Formula & Symmetry & System & lab value & Method & Remark & Result \\
\hline
Ti$_2$WPd & P4/mmm & - & - & r2SCAN & - & B$_0$ 183 GPa \\
B27 titanium monosilicide & - & - & - & r2SCAN & - & r2SCAN square-wire resistivity ρ (w = 8 nm, T = 300 K, any SOC correction included) 55.3 uOhm cm; electron transport relaxation time τ$_{tr}$ at 300 K (Drude model, r2SCAN, incl. any SOC correction) 38.9 fs; r2SCAN Ziman electron-phonon resistivity at 77 K, SOC-corrected where applicable 1.56 uOhm cm; r²SCAN intraband plasma frequency with spin-orbit coupling correction, if any 2.46 eV; phonon-limited TCR at 300 K 0.421 % per K; r2SCAN electrical resistivity anisotropy ratio (max/min, including any SOC correction) 1.05 \\
Pb$_2$Y$_2$O$_7$ & Fd$\bar{3}$m & - & - & r2SCAN & - & formation energy -2.32 eV atom⁻¹ \\
monoclinic silver orthovanadate & - & - & - & HSE06 & - & theoretical bandgap 2.36 eV \\
beta-tellurium dioxide & - & - & optical gap = 3.7 eV (optical absorption), density = 5.91 g/cm³ (tellurite) & HSE06+D3 & - & theoretical smallest direct band-gap energy E$_g$,dir 3.34 eV; density 5.89 g/cm³; energy above the lowest-energy combination of other phases -62 meV atom⁻¹ \\
Ca$_7$W$_4$O$_{19}$ & C2/m & - & - & a calculation of effective masses (r2SCAN on HSE06's structure, without spin-orbit coupling) & - & splitting between the spin-up and spin-down conduction band minima 0.00 eV; splitting between the lowest and next conduction bands at the conduction band minimum 0.13 eV; minimum splitting between the top two valence bands near the VBM 0.01 eV; m$_h$* along the lightest direction 5.41 m_0; largest principal effective mass of holes 8.97 m_0; abs(E$_v$↑ − E$_v$↓) 0.00 eV \\
AlGeSe$_3$ & P$\bar{3}$1m & - & - & r2SCAN+D4 & - & lattice thermal conductivity κ$_a$ at 300 K from r2SCAN BTE calculations 8.93 W m⁻¹ K⁻¹; κ$_L$ along b at 300 K (r2SCAN, phonon BTE) 8.93 W m⁻¹ K⁻¹; κ$_{ph}$ ∥ c (300 K, BTE, r2SCAN) 1.28 W m⁻¹ K⁻¹; relative weight of four-phonon processes in the scattering of heat-conducting phonons at 300 K (r2SCAN Boltzmann transport) 4.0 %; MFP below which phonons contribute 50% of κ$_{lat}$ at 300 K (r²SCAN, BTE) 70.7 nm; isotopically pure average lattice thermal conductivity at 300 K (r2SCAN, BTE) 6.47 W m⁻¹ K⁻¹ \\
ordered Ga$_{0.5}$Al$_{0.5}$Sb(01$\bar{1}$8) slab & R3m & - & - & r2SCAN+rVV10 & - & surface energy 0.73 J m⁻² \\
Hf$_6$Os$_7$Al$_{16}$(331) slab & Fm$\bar{3}$m & - & - & r2SCAN & - & surface energy 2.08 J m⁻² \\
La$_5$Ni$_2$Cu$_5$ & C2/m & - & - & r2SCAN & - & formation energy -0.17 eV atom⁻¹ \\
Y4P3 & R-3m & - & - & r2SCAN & - & electrical resistivity due to phonon scattering at 300 K in the direction of highest conductivity (r²SCAN plus any spin-orbit coupling correction) 21.87 uOhm cm \\
Ta$_2$Nb$_5$W$_5$ & C2/m & - & - & r2SCAN, for the best-conducting or the mean polarisation & above a zero of ε1 at 2.34 eV that is too damped to count & lowest plasmon energy ħω_p (highest-conductivity or averaged polarization) 14.53 eV \\
Sc5C & R-3m & - & - & r2SCAN & the magnetic order is undecided & max. atomic moment 0.66 μ_B; saturation magnetization 0.21 T; magnitude of the spin polarisation P at the Fermi energy 6 %; lowest energy among non-FM spin configurations, referenced to FM 2 meV per magnetic atom \\
La$_3$YO$_6$ & Ia$\bar{3}$ & gap: HSE06, wavelength: 589, thickness: 500 & - & r2SCAN with independent particles and HSE06's gap, at 589 nm & - & refractive index at 589 nm (for photon energies below the direct gap) 1.971; birefringence Δn at 589 nm for a photon energy below the direct gap 0.000 \\
La$_3$ScO & Pm$\bar{3}$m & - & - & r2SCAN+rVV10 & - & shear modulus μ 32 GPa; E 82 GPa \\
Ta$_3$SiC & Cmcm & - & - & PBEsol & - & intrinsic resistivity at 300 K 34.9 uOhm cm \\
Co$_2$Al$_3$(0001) slab & P$\bar{3}$m1 & - & - & r2SCAN & - & surface energy 1.91 J m⁻² \\
Ta3O7F & Cmm2 & temperature: 300 & - & HSE06 & - & κ$_L$ along c at 300 K (HSE06, phonon BTE) 16.63 W m⁻¹ K⁻¹ \\
Zr$_4$AuIn$_3$ & P4/mmm & - & - & the Boltzmann equation for a metal (r2SCAN, scaled by Ziman's formula, with PBEsol's spin-orbit correction) & - & r2SCAN Ziman electron-phonon resistivity at 77 K, SOC-corrected where applicable 4.95 uOhm cm \\
InSbS & Pnma & - & - & rev-vdW-DF2 & - & formation energy -0.34 eV atom⁻¹ \\
SnSbTe3 & P21/m & (001) surface & - & r2SCAN+rVV10 & - & surface energy 0.18 J m⁻² \\
Tl$_2$SnO$_3$ & Pnma & - & - & r2SCAN & - & lattice thermal conductivity κ$_a$ at 300 K from r2SCAN BTE calculations 0.73 W m⁻¹ K⁻¹; κ$_L$ along b at 300 K (r2SCAN, phonon BTE) 3.22 W m⁻¹ K⁻¹; κ$_{ph}$ ∥ c (300 K, BTE, r2SCAN) 0.45 W m⁻¹ K⁻¹; MFP below which phonons contribute 50% of κ$_{lat}$ at 300 K (r²SCAN, BTE) 5.2 nm; isotopically pure average lattice thermal conductivity at 300 K (r2SCAN, BTE) 1.48 W m⁻¹ K⁻¹; relative weight of four-phonon processes in the scattering of heat-conducting phonons at 300 K (r2SCAN Boltzmann transport) 14.5 % \\
SbSiTe3 & R-3 & - & - & MPB, on r2SCAN+rVV10 with the gap of HSE06 & the shortest wavelength that was tried & shortest wavelength with anomalous dispersion in a waveguide 1493 nm \\
Zr$_5$Sn$_3$B & P6$_3$/mcm & - & - & r2SCAN & - & ratio of the second-largest to the largest principal plasma energy 0.49; solar-weighted absorptance of a planar surface 49 %; visible light transmittance of a film 10 nm thick 21 %; −Re(ε)/Im(ε) at a wavelength of 633 nm 0.00; optical reflectivity at a wavelength of 633 nm 49 %; polarised reflectance contrast ΔR at 633 nm 3 points \\
α-bismuth telluride & - & temperature: 300 & thermal conductivity = 0.015 W/(cm K) (in the basal plane, 298 K) & HSE06+D3 & - & κ$_L$ along the highest-κ$_L$ direction (BTE, HSE06, 300 K) 2.55 W m⁻¹ K⁻¹; HSE06-BTE average κ$_{lat}$ at 300 K with no isotope scattering 2.21 W m⁻¹ K⁻¹; relative contribution of four-phonon processes to the scattering of heat-carrying modes at 300 K, from the Boltzmann transport equation with HSE06 9.2 %; phonon MFP at 50% of cumulative κ$_L$ at 300 K from the HSE06 Boltzmann transport equation 20.9 nm; 300 K lattice thermal conductivity (LTC) along a from the Peierls–Boltzmann equation using HSE06 2.55 W m⁻¹ K⁻¹; κ$_{ph}$,b (300 K, HSE06 BTE) 2.55 W m⁻¹ K⁻¹ \\
Zr3O3N2 & Cmcm & - & - & r2SCAN+rVV10 & - & total magnetic moment per atom 0.00 μB per atom \\
fcc platinum & - & - & shear modulus = 63.12 GPa (298 K, quasi-isotropic), Young's modulus = 173 GPa (293 K, 99.9% Pt) & PBEsol & - & shear modulus μ 63 GPa; E 177 GPa \\
Heusler Co2MnGa & Fm-3m & - & - & r2SCAN, quasi-harmonic to first order & - & r2SCAN-calculated average linear thermal expansivity at T = 300 K 13.47 ppm/K; mean α$_L$ (r²SCAN, 300–1000 K) 15.1 ppm/K; average Grüneisen parameter at 300 K (r2SCAN) 2.04; isochoric temperature derivative of pressure at 300 K from r2SCAN 6.82 MPa/K \\
MgNiIn$_4$(112) slab & Cmcm & ISPIN = 1 & - & r2SCAN+rVV10 & - & surface energy 0.80 J m⁻² \\
arsenic pentasulfide (As$_4$S$_{10}$) & R3c & (01$\bar{1}$2) slab & - & r2SCAN & - & surface energy 0.02 J m⁻² \\
Cu$_2$MoO$_5$(10$\bar{1}$) slab & C2/m & - & - & r2SCAN & - & surface energy 0.27 J m⁻² \\
potassium heptafluoroprotactinate(V) (K$_2$PaF$_7$) & C2/c & - & - & r2SCAN+rVV10 & - & B$_0$ 46 GPa \\